DFT results

HgSiF6 in R-3 by G0W0 with spin-orbit coupling -> computed band gap 7.13 eV
Mg2Ga2Ti2O9 in P-3c1, no spin by HSE06 -> computed band gap 4.76 eV
Ag2HgSnTe2Se2 in P1 by HSE06 -> computed band gap 0.53 eV
Ca2Ti3O8 in C2/m by an optimally tuned hybrid -> computed band gap 5.05 eV
PtTiO4 in I4_1md by r2SCAN -> computed band gap 1.03 eV
Lu2ZrO5 in Cmcm by DD-r²SCANH with spin-orbit coupling -> computed band gap 6.92 eV
CuIn3Sb2Te2 in P-4m2 by HSE06 -> computed band gap 0.56 eV
β-GaO(OH) by HSE06+D3 -> computed band gap 5.42 eV [expt.: GaO(OH) (Pnma): band gap 4.9 eV (nanostructure, UV-vis absorption)]